According to DFT (PBEsol), Mn4YLaSi4 (space group Cmmm) has a formation energy of -0.61 eV per atom.
At the DFT (r2SCAN) level, YLaO3 (space group R-3) (at 6 GPa) shows a volume of 15.3 Å³ per atom.
According to r2SCAN+rVV10, VHfS2Se2 (space group P-3m1) has a calculated band gap of 0.00 eV.
According to DFT (PBEsol), ZnCu2MgO4 (space group C2) has a formation energy of -1.28 eV per atom.
According to rVV10, C6H4ClNO2 (space group P-1) (at 4.5 GPa) has a volume of 9.2 Å³ per atom. As measured, C6H4ClNO2 (P-1) at ambient pressure has a volume of 11.04 Å³/atom (90 K, diffraction).
At the DFT (r2SCAN) level, NbTa3O10 (space group Cm) (+1.6% biaxial strain in the (001) plane) shows a volume of 14.2 Å³ per atom.
At the SevenNet-l3i5 (machine-learned potential) level, Pb2TiCaO6 (space group F-43m) shows a volume of 13.8 Å³ per atom.
According to MACE-MPA-0 (machine-learned potential), PtPdLaGe2 (space group I-4m2) has a volume of 19.7 Å³ per atom.
At the r2SCAN+rVV10 level, ZrSeTe (space group P3m1) (-2.4% biaxial strain in the (0001) plane) shows a density of states within about 0.2 eV of the Fermi level of 0.233 states/eV per atom, an energy relative to the unstrained cell of 10.53 meV/atom and a mean in-plane stress, positive in tension of -2.734 GPa.
According to v2-sregTM, C15 Co2Hf (space group Fd-3m) has a density of states within about 0.2 eV of the Fermi level of 0.812 states/eV per atom, a spin polarisation near the Fermi level of -33.40 % and a largest spin moment on one atom of 1.094 μB.
At the SevenNet-0 (machine-learned potential) level, Ni10Mn (space group C2/m) (+3.6% uniaxial strain along [010]) shows a volume of 11.0 Å³ per atom.
At the DFT (r2SCAN) level, Al2PAs (space group R3m) shows a volume of 21.6 Å³ per atom.
According to hybrid DFT (HSE06), anatase TiO2 (space group I41/amd) has a volume of 11.3 Å³ per atom. As measured, it has a volume of 11.17 Å³/atom (diffraction).
At the r2SCAN+D3(BJ) level, C26H26S2 (space group P-1) shows a lowest optical phonon at the zone centre (negative if imaginary) of 51.54 cm⁻¹.
According to hybrid DFT (HSE06), Al2Ag2NiRhTi2 (space group F222) (remark: doubtful: it includes the strain energy of another functional's geometry) has an energy relative to the P-4m2 order of 78.64 meV/atom.
At the vdW-DF-C09 level, stannite-type InMn2CuSe4 (+1% uniaxial strain along [110]) shows a calculated band gap of 0.90 eV.
At the DFT (r2SCAN) level, RuK2F6 (space group P-3m1) shows a density of states within about 0.2 eV of the Fermi level of 0.583 states/eV per atom, a spin polarisation near the Fermi level of -100 % and a largest spin moment on one atom of 1.570 μB.
At the DFT (r2SCAN) level, WTaHfN3 (space group P3m1) shows a density of states within about 0.2 eV of the Fermi level of 0.381 states/eV per atom.
At the WC level, Ag2Mn3 (space group I4/mmm) shows a calculated band gap of 0.00 eV.
According to DFT (PBEsol), TaFeCa2O6 (space group P4/mmm) has a density of states within about 0.2 eV of the Fermi level of 0.287 states/eV per atom, a spin polarisation near the Fermi level of -53.97 % and a largest spin moment on one atom of 2.283 μB.
At the DFT (PBEsol) level, CoTaTi2 (space group Ama2) shows a formation energy of -0.16 eV per atom.
At the DFT (PBEsol) level, InLaGeN2O2 (space group P3m1) shows a lowest optical phonon at the zone centre (negative if imaginary) of 76.22 cm⁻¹.
According to vdW-DF2, CaH2F4 (space group Fddd) has a mean electron effective mass of 0.57 electron masses.
At the DFT (LDA) level, In2CuAgSe2Te2 (space group C2) shows a volume of 28.1 Å³ per atom.